DFT results

Within r2SCAN, Mn5GaB2 [I4/mcm] is found to have a formation energy of -0.2 eV/atom.

Within r2SCAN, YAl15N16 (yttrium aluminum nitride) [P-42m] is found to have a formation energy of -1.6 eV/atom.

BiFe2O5 (bismuth iron oxide) [Pbam] was studied in r2SCAN+U, where its formation energy equals -1.5 eV/atom.

Lu4N16NaOPSi8 [P1] was studied in r2SCAN, where its formation energy equals -1.5 eV/atom.

LiAg3O4 [Pm-3n] was studied in r2SCAN, where its formation energy equals -0.5 eV/atom.

Within HSE06+D3, (NH4)2CdW6(S2)6S2Cl12 [R-3] is found to have a formation energy of -0.7 eV/atom.

GaInN4SnZn [I-4] was studied in r2SCAN, where its formation energy equals -0.2 eV/atom.

Au2Ta12N11 (gold tantalum nitride) [P6_3/mmc] was studied in r2SCAN, where its formation energy equals -1.2 eV/atom.

Within r2SCAN, La3Ta2N6 (lanthanum tantalum nitride) [I4/mmm] is found to have a formation energy of -1.6 eV/atom.

Within r2SCAN, Ba3SrGa2Sb2O12 [Pn-3m] is found to have a formation energy of -2.4 eV/atom.

SmBiO3 (samarium bismuth oxide) [Ibca] (without spin polarization) was studied in r2SCAN, where its formation energy equals -2.5 eV/atom.

Within r2SCAN, Sc4Hf3Zr2C6N2HF [R3m] is found to have a formation energy of -1.4 eV/atom.

In experiments on CdF2 (C1 (fluorite), Fm-3m), the formation enthalpy is -700.4 kJ/mol (298.15 K). Within r2SCAN+rVV10, CdF2 (cadmium fluoride) [P4_2/mnm] is found to have a formation energy of -2.5 eV/atom.

Within HSE06, BGa7N8 [Pmm2] (without spin polarization) is found to have a formation energy of -0.5 eV/atom.

Within r2SCAN, Li2O5Te2 [P2_1] is found to have a formation energy of -1.5 eV/atom.

Within r2SCAN, HoNiSi2 (holmium nickel silicide) [Cmcm] is found to have a formation energy of -0.9 eV/atom.

Within r2SCAN+rVV10, Mg3Se2S [Immm] is found to have a formation energy of -1.5 eV/atom.

W2B2C [P63/mmc] was studied in r2SCAN, where its formation energy equals -0.3 eV/atom.

BNb11Si11W [Amm2] was studied in r2SCAN, where its formation energy equals -0.5 eV/atom.

Within HSE06+D3, AtCl31Re8Se8Te8 [P1] is found to have a formation energy of -0.7 eV/atom.

Within r2SCAN, cubic spinel In2O4Zn is found to have a formation energy of -1.8 eV/atom.

As measured, CoZr (Pm-3m) has a formation enthalpy of -71.6 kJ/mol (298 K, direct synthesis calorimetry). Within r2SCAN, CsCl-type CoZr (without spin polarization) is found to have a formation energy of -0.1 eV/atom.

LuRu2P2 (lutetium ruthenium phosphide) [I4/mmm] was studied in r2SCAN, where its formation energy equals -1.1 eV/atom.

Within r2SCAN, La3Ni8P8 (lanthanum nickel phosphide) [P4/mmm] is found to have a formation energy of -0.9 eV/atom.